LiMnVO4 (Cmcm): theory against experiment

Volume
- measured: 11.45 Å³/atom (297 K, diffraction)
- calculated, DFT-HSE06: 11.32 Å³/atom
- calculated, DFT-r2SCAN: 11.13 Å³/atom
- calculated, r2SCAN+U: 11.3 Å³/atom
- calculated, r2SCAN+rVV10: 11 Å³/atom
- calculated, DFT-PBE: 11.38 Å³/atom
- calculated, PBE+U: 11.83 Å³/atom